Formula & Symmetry & Case & Theory & Remark & top zone-centre optical mode [cm-1] & measured \\
\hline
Al3N2P & Imm2 & - & PET-OMAD-S (machine-learned potential) & without LO-TO splitting & 651 & - \\
ScCo₂Si₂ & I4/mmm, no. 139 & - & PET-OMAD-S (machine-learned potential) & without LO-TO splitting & 493 & - \\
MgAg2In & Fm-3m & - & PET-OMAD-S (machine-learned potential) & without LO-TO splitting & 203 & - \\
B1 InP & - & - & PET-OMAD-S (machine-learned potential) & without LO-TO splitting & 172 & InP (zinc blende (B3), F-43m): highest zone-centre phonon 306.9 cm⁻¹ (confocal micro-Raman) \\
hexagonal La2O2S & P-3m1 & at 16 GPa & PBEsol & without LO-TO splitting & 442 & - \\
ordered Ga₀.₅Al₀.₅P & I4̄2d, no. 122 & - & PET-OMAD-S (machine-learned potential) & without LO-TO splitting & 431 & - \\
gray tin (Sn) & - & -2% [111] uniaxial strain & r2SCAN & without LO-TO splitting & 193 & Sn (diamond cubic (alpha-Sn), Fd-3m): highest zone-centre phonon 198 cm⁻¹ (film, 300 K, Raman spectroscopy) \\
Al2BAs3 & I-4m2 & -1.5% biaxial strain in the (110) plane & PBEsol & without LO-TO splitting & 588 & - \\
CaCd₂As₂ & P3̄m1, no. 164 & - & PBEsol & without LO-TO splitting & 185 & - \\
defect chalcopyrite HgAl₂Se₄ & - & - & PET-OMAD-S (machine-learned potential) & without LO-TO splitting & 370 & - \\
In₂AlN₃ & P3m1, no. 156 & - & PET-OMAD-S (machine-learned potential) & without LO-TO splitting & 729 & - \\
wurtzite SiC & - & - & PBEsol & without LO-TO splitting & 827 & SiC (3-layer polytype, F-43m): highest zone-centre phonon 795 cm⁻¹ (Raman) \\